Simulation summary

Sc₂O₂S (P3̄m1), temperature: 300; Boltzmann equation in PET-MAD, on a structure that the potential relaxed and DFT didn't; MLIP-BTE ⟨κ_lat⟩ at 300 K: 14.19 W/m·K; lattice contribution to the thermal conductivity at 300 K, maximum over all directions (Boltzmann transport, machine-learnt potential): 15.76 W/m·K; MLIP-BTE phonon thermal conductivity at 300 K, minimised over all directions: 11.06 W/m·K; κL,max/κL,min at 300 K (MLIP, BTE): 1.42; MLIP-BTE average κ_lat at 300 K with no isotope scattering: 14.33 W/m·K; MLIP-BTE average phonon linewidth normalized by frequency at 300 K: 1.21 %
Ga₉Cu₃₇Si₆ (P3), (101̄1) face; DFT (r2SCAN); surface formation energy: 1.3 J m⁻²
Be₂GeO₄ (I4̄); DFT (r2SCAN); largest principal value of the r2SCAN BTE lattice thermal conductivity tensor at 300 K: 59.03 W/m·K; ratio of lattice thermal conductivity to coefficient of linear thermal expansion at 300 K (r2SCAN): 14.30 MW/m
PtSi₂ (Pnnm); DFT (r2SCAN); bulk modulus K: 161 GPa
In₂S₃ (Fddd), temperature: 300, bands: hse06, carriers: electrons, doping: 19; AMSET without the carriers' screening of phonons (r²SCAN's bands fitted to HSE06's, with spin-orbit coupling); S (AMSET, ne = 10¹⁹ cm⁻³, T = 300 K): -315 μV K⁻¹; AMSET power factor at 300 K and optimal electron doping: 5.4 μW/(cm K²); n-type PF_max at 300 K (AMSET, best axis): 8.6 μW/(cm K²); best-to-worst-axis S²σ ratio at 300 K from AMSET, at the electron concentration that maximizes the best-axis S²σ: 15.3; maximum n-type thermoelectric figure of merit at 300 K for an assumed κL: 0.14
YTb₅N₄ (Cm); DFT (r2SCAN); ω_max(Γ) without LO-TO splitting: 433 cm-1; lowest optic-mode frequency ω_opt,min: 98 cm-1; vibrational frequency of yttrium moving in phase with its own copies: 175 cm-1
AgScSe2 (R-3m), temperature: 300, bands: hse06, carriers: holes, doping: 19; strained cells' stresses (r²SCAN); longitudinal elastic constant cl (input to AMSET): 91 GPa
(BF3)3(OF2)2 (C2); hybrid DFT (HSE06); calculated lowest direct bandgap: 5.99 eV
sanbornite (BaSi₂O₅); r²SCAN+rVV10; ΔEf: -3.2 eV per atom; vs experiment: formation enthalpy = -3.3076 eV/atom (298 K)
ilmenite-type VCuO₃ (R3̄), temperature: 300; r²SCAN+U; maximum directional κL at 300 K from the r2SCAN+U phonon Boltzmann transport equation: 4.40 W/m·K; κl,avg (300 K, isotopically pure, BTE, r²SCAN+U): 3.73 W/m·K; four-phonon contribution to the total scattering rate of heat-carrying phonons at 300 K (BTE, r2SCAN+U): 20.0 %; phonon mean free path at 50% cumulative lattice thermal conductivity at 300 K (BTE, r2SCAN+U): 17.2 nm; κL along a at 300 K (BTE, r2SCAN+U): 4.40 W/m·K; b-axis κL at 300 K from the phonon BTE with r2SCAN+U: 4.40 W/m·K
ZnMg₂O₃ (I4/mmm); DFT (r2SCAN); calculated band gap: 3.1 eV
AuCu3-type Sn₃Th; DFT (r2SCAN); V/N: 27 Å^3/atom; vs experiment: volume = 26.31 Å³/atom (diffraction)